{"formula": "LaScTa2O8", "sg": "C2", "case": "under biaxial strain of -2% in the (100) plane", "xc": "evGW0@PBEsol", "calculated E_g [eV]": 5.97}
{"formula": "ZnAlSbSe", "sg": "R3m", "xc": "vdW-DF3-opt2", "average volume per atom [Å3/atom]": 26.3}
{"formula": "aluminum tetraoxycarbide", "sg": "Cmc21", "xc": "r²SCAN", "orientationally averaged electronic relative permittivity ε_r,∞": 3.143, "zero-frequency electronic refractive index (directional average)": 1.773, "observed": "Al4CO4 (orthorhombic): refractive index 1.985 (at 589 nm, least principal value)"}
{"formula": "InGa2Al2As5", "sg": "I-4m2", "case": "+3% uniaxial strain along [110], other dimensions held", "xc": "GGA-PBEsol", "minimum optical phonon frequency ω_min at the Γ point (imaginary modes negative) [1/cm]": 50.43}
{"formula": "Mn2NiPt9", "sg": "P-3m1", "case": "+0.8% biaxial strain in the (0001) plane", "xc": "GGA-PBEsol", "lattice parameter a [Å]": 5.496, "c-axis length [Å]": 6.644, "mass density [g cm⁻³]": 18.38, "average distance from each atom to its closest neighbor [Å]": 2.713, "min. Ni–1NN distance [Å]": 2.716, "longest Ni bond length in the first coordination shell [Å]": 2.748}
{"formula": "Hf3Ti2In", "sg": "Cmmm", "case": "at 6 GPa", "xc": "PBEsol+DMFT", "largest long-lived d-shell local moment in the paramagnetic state [Bohr magnetons]": 0.216, "max. d-shell μ_inst [Bohr magnetons]": 1.644, "quasiparticle mass renormalisation": 1.117}
{"formula": "Cd2HgSe3", "sg": "Cc", "xc": "HSEsol", "average volume per atom [Å3/atom]": 28.1}
{"formula": "silicon phosphide", "sg": "R-3m", "xc": "GW (G0W0 from HSE06)", "calculated min. direct gap [eV]": 2.955, "observed": "SiP (Cmc21): band gap 1.71 eV"}
{"formula": "Ca4Cd4SiGe3", "sg": "I4mm", "xc": "MS0", "remark": "doubtful: it includes the strain energy of another functional's geometry", "formation enthalpy [eV per atom]": -0.41}
{"formula": "Mg2ZrLi", "sg": "P4/mmm", "xc": "GGA-PBEsol", "bulk elastic modulus [GPa]": 38}
{"formula": "IrAg2CuAl4", "sg": "P3m1", "xc": "vdW-DF3-opt2", "formation enthalpy [eV per atom]": -0.28}
{"formula": "C40 chromium disilicide", "sg": "P6222", "case": "under uniaxial strain of +3% in the [11-20] direction", "xc": "mBJ", "calculated min. direct gap [eV]": 0.652, "observed": "unstrained CrSi2 (P6222): smallest direct gap 0.67 eV (optical absorption)"}